First-principles data

Compound & Space group & System & Method & Result & experiment \\
\hline
BaAg2GeS3Se & P21 & -2% biaxial strain in the (100) plane & HSE & lattice constant a 7.367 Å; lattice constant b 6.671 Å; lattice constant c 8.018 Å; density 5.064 g/cm³; mean distance to the nearest neighbour 2.415 Å; shortest distance from Se to its first shell of neighbours 2.351 Å & - \\
D019 Fe3Ga & P63/mmc & +1.5% biaxial strain in the (0001) plane & GGA-PBEsol & lattice constant a 5.170 Å; lattice constant c 4.076 Å; density 8.351 g/cm³; mean distance to the nearest neighbour 2.493 Å; shortest distance from Ga to its first shell of neighbours 2.566 Å; longest distance from Ga to its first shell of neighbours 2.586 Å & - \\
δ′-Ti2N & I41/amd & - & r²SCAN & lattice constant a 4.135 Å; lattice constant c 8.863 Å; density 4.810 g/cm³; mean distance to the nearest neighbour 2.052 Å; shortest distance from N to its first shell of neighbours 2.052 Å; longest distance from N to its first shell of neighbours 2.074 Å & a = 4.149, c = 8.786 Å (δ); Ti2N (P42/mnm): density 4.913 g/cm³ (X-ray density) \\
Pb7S5Se2 & C2/m & +3% biaxial strain in the (001) plane & HSE & lattice constant a 19.13 Å; lattice constant b 4.390 Å; lattice constant c 10.21 Å; density 7.411 g/cm³; mean distance to the nearest neighbour 3.026 Å; shortest distance from S to its first shell of neighbours 3.008 Å & - \\
hexagonal perovskite barium nickelate & - & -2% biaxial strain in the (0001) plane & HSE & lattice constant a 5.531 Å; lattice constant c 4.804 Å; density 6.368 g/cm³; mean distance to the nearest neighbour 2.039 Å; shortest distance from Ba to its first shell of neighbours 2.771 Å; longest distance from Ba to its first shell of neighbours 2.989 Å & unstrained BaNiO3 (hexagonal, P63/mmc): a = 5.629, c = 4.811 Å \\
tetragonal Co$_{3}$PtNi$_{2}$ & I4$_{1}$/amd, no. 141 & -1.2% biaxial strain in the (001) plane & GGA-PBEsol & lattice constant a 3.542 Å; lattice constant c 21.31 Å; density 12.15 g/cm³; mean distance to the nearest neighbour 2.459 Å; shortest distance from Pt to its first shell of neighbours 2.505 Å; longest distance from Pt to its first shell of neighbours 2.546 Å & - \\
tetragonal VZnGa$_{2}$ & I$\bar{4}$m2, no. 119 & - & r²SCAN & lattice constant a 3.643 Å; lattice constant c 8.596 Å; density 7.447 g/cm³; mean distance to the nearest neighbour 2.576 Å; shortest distance from Zn to its first shell of neighbours 2.576 Å; longest distance from Zn to its first shell of neighbours 2.817 Å & - \\
monoclinic C$_{2}$N$_{4}$O$_{4}$Te$_{3}$ & C2/c, no. 15 & +1.2% uniaxial strain along [010] & HSE06+D3 & lattice constant a 14.31 Å; lattice constant b 9.251 Å; lattice constant c 9.166 Å; density 3.538 g/cm³; mean distance to the nearest neighbour 1.506 Å; shortest distance from O to its first shell of neighbours 1.225 Å & - \\
orthorhombic MnFe$_{5}$CoNi & Immm, no. 71 & -1.5% biaxial strain in the (001) plane & GGA-PBEsol & lattice constant a 5.467 Å; lattice constant b 5.538 Å; lattice constant c 5.739 Å; density 8.636 g/cm³; mean distance to the nearest neighbour 2.417 Å; shortest distance from Fe to its first shell of neighbours 2.417 Å & - \\
orthorhombic Cu$_{2}$CrSiSe$_{4}$ & Pmn2$_{1}$, no. 31 & - & r²SCAN & lattice constant a 8.061 Å; lattice constant b 6.518 Å; lattice constant c 6.561 Å; density 5.039 g/cm³; mean distance to the nearest neighbour 2.348 Å; shortest distance from Si to its first shell of neighbours 2.289 Å & - \\
cubic Y$_{2}$BiTe & Fd$\bar{3}$m, no. 227 & - & r²SCAN & lattice constant a 12.49 Å; density 7.005 g/cm³; mean distance to the nearest neighbour 3.117 Å & - \\
Ga2SeS & P2/m & -1% uniaxial strain along [010] & GGA-PBEsol & lattice constant a 4.569 Å; lattice constant b 3.720 Å; lattice constant c 9.905 Å; density 4.943 g/cm³; mean distance to the nearest neighbour 2.393 Å; shortest distance from Ga to its first shell of neighbours 2.369 Å & - \\
tetragonal Ti$_{5}$Al$_{11}$ & P4mm, no. 99 & +1.2% uniaxial strain along [110] & r²SCAN & lattice constant a 3.926 Å; lattice constant c 16.37 Å; density 3.528 g/cm³; mean distance to the nearest neighbour 2.753 Å; shortest distance from Ti to its first shell of neighbours 2.740 Å; longest distance from Ti to its first shell of neighbours 2.927 Å & - \\
tetragonal YTi$_{2}$S$_{4}$I & P4/mmm, no. 123 & -3% biaxial strain in the (001) plane & r²SCAN & lattice constant a 4.550 Å; lattice constant c 9.755 Å; density 3.616 g/cm³; mean distance to the nearest neighbour 2.437 Å; shortest distance from I to its first shell of neighbours 2.738 Å; longest distance from I to its first shell of neighbours 2.738 Å & - \\
rhombohedral NaBiTi$_{2}$O$_{6}$ & R3, no. 146 & - & r²SCAN & lattice constant a 5.465 Å; lattice constant c 13.62 Å; density 5.991 g/cm³; mean distance to the nearest neighbour 1.973 Å; shortest distance from Bi to its first shell of neighbours 2.311 Å; longest distance from Bi to its first shell of neighbours 2.444 Å & Na0.5Bi0.5TiO3 (alloy, rhombohedral perovskite, R3c): density 6.01 g/cm³ (ceramic, X-ray density, powder XRD Rietveld) \\
trigonal AgNiIn$_{2}$ & P3m1, no. 156 & at 12 GPa & r²SCAN & lattice constant a 3.026 Å; lattice constant c 8.566 Å; density 9.684 g/cm³; mean distance to the nearest neighbour 2.627 Å; shortest distance from Ni to its first shell of neighbours 2.532 Å; longest distance from Ni to its first shell of neighbours 2.584 Å & - \\
triclinic C$_{10}$H$_{9}$N$_{3}$ & P$\bar{1}$, no. 2 & at 0.5 GPa & HSE06+D3 & lattice constant a 7.676 Å; lattice constant b 7.864 Å; lattice constant c 8.186 Å; density 1.346 g/cm³; mean distance to the nearest neighbour 1.150 Å; shortest distance from N to its first shell of neighbours 1.157 Å & C10H9N3 (P-1): a = 8.008, b = 8.161, c = 8.197 Å (single crystal, 200 K, single-crystal X-ray diffraction, on the paper's own axes) \\
LiVSe2 & R3m & +1.5% biaxial strain in the (0001) plane & HSE & lattice constant a 3.426 Å; lattice constant c 19.97 Å; density 5.296 g/cm³; mean distance to the nearest neighbour 2.532 Å; shortest distance from V to its first shell of neighbours 2.498 Å; longest distance from V to its first shell of neighbours 2.505 Å & - \\
hexagonal ordered Ta$_{0.5}$Nb$_{0.5}$Pd$_{3}$ & P$\bar{6}$m2, no. 187 & +1% biaxial strain in the (11-20) plane & r²SCAN & lattice constant a 5.538 Å; lattice constant c 4.694 Å; density 12.26 g/cm³; mean distance to the nearest neighbour 2.724 Å; shortest distance from Pd to its first shell of neighbours 2.714 Å; longest distance from Pd to its first shell of neighbours 2.845 Å & - \\
monoclinic Co$_{3}$RuAg$_{6}$Cu$_{6}$ & Pm, no. 6 & +0.5% uniaxial strain along [100] & GGA-PBEsol & lattice constant a 4.661 Å; lattice constant b 2.652 Å; lattice constant c 17.48 Å; density 10.08 g/cm³; mean distance to the nearest neighbour 2.597 Å; shortest distance from Ag to its first shell of neighbours 2.652 Å & - \\
rhombohedral AuVSe$_{2}$ & R$\bar{3}$m, no. 166 & at 15 GPa & r²SCAN & lattice constant a 3.144 Å; lattice constant c 23.80 Å; density 9.919 g/cm³; mean distance to the nearest neighbour 2.396 Å; mean distance from the Se site to its 4 nearest neighbours 2.396 Å & - \\
monoclinic GaAl$_{6}$NAs$_{6}$ & Cm, no. 8 & +1.2% uniaxial strain along [100] & r²SCAN & lattice constant a 16.92 Å; lattice constant b 3.876 Å; lattice constant c 9.498 Å; density 3.994 g/cm³; mean distance to the nearest neighbour 2.302 Å; shortest distance from N to its first shell of neighbours 1.926 Å & - \\
orthorhombic CrAl$_{2}$ & Pnma, no. 62 & spins ferromagnetic & r²SCAN & lattice constant a 5.238 Å; lattice constant b 3.931 Å; lattice constant c 8.215 Å; density 4.161 g/cm³; mean distance to the nearest neighbour 2.577 Å & - \\
monoclinic Nb$_{3}$Co$_{2}$Rh & Cm, no. 8 & - & r²SCAN & lattice constant a 9.463 Å; lattice constant b 5.549 Å; lattice constant c 7.247 Å; density 9.511 g/cm³; mean distance to the nearest neighbour 2.620 Å; β of the conventional cell 113.6 ° & - \\